Computed values

| compound | space group | system | method | remark | result | experimental value |
|---|---|---|---|---|---|---|
| sulvanite Cu3NbSe4 | P-43m | on the r2SCAN structure | an optimally tuned hybrid with spin-orbit coupling | - | calculated energy gap 2.45 eV | band gap = 2.14 eV (powder, optical absorption) |
| Ni3P (nickel phosphide) | No. 82 | - | HSE06+D3 | - | c33 348 GPa; c44 89.1 GPa; c66 100 GPa | - |
| Cs2MgGe3Se8 | No. 19 | - | PBE0 | - | calculated direct band gap 3.34 eV | band gap = 2.04 eV (orthorhombic) |
| lacunar spinel AlV4S8 | No. 216 | - | r2SCAN0 | - | calculated energy gap 2.72 eV | - |
| Na2In2GeS6 | No. 9 | - | r2SCAN+D3 | - | calculated direct band gap 2.75 eV | band gap = 3.17 eV (powder, 298 K, UV-vis diffuse reflectance) |
| L12 FeNi3 | No. 221 | - | r2SCAN+D4 | - | c33 304 GPa; c44 151 GPa; c66 151 GPa | C44 = 124 GPa (298 K) |
| cryolite-type K3YF6 | No. 14 | - | BLYP | without LO-TO splitting | highest-frequency Γ mode without LO–TO splitting 436 cm^-1 | - |
| Zn2MoO4(TeO3) | No. 4 | at the r²SCAN equilibrium geometry | G0W0 from PBE | - | calculated energy gap 5.61 eV | - |
| skutterudite CeOs4P12 | - | - | r2SCAN+rVV10 | - | cohesive energy per atom 5.50 eV per atom | - |
| zinc-blende InSb | F-43m | on the r2SCAN+rVV10 structure | r2SCAN0 | - | calculated energy gap 1.13 eV | band gap = 0.18 eV (cubic, 300 K) |
| cubic Laves phase GdIr2 | - | - | optB88-vdW | - | Gd spin moment 6.97 μB | - |
| BaV2O6·H2O | No. 19 | - | r2SCAN+rVV10 | - | atomic volume 13.1 Å3/atom | - |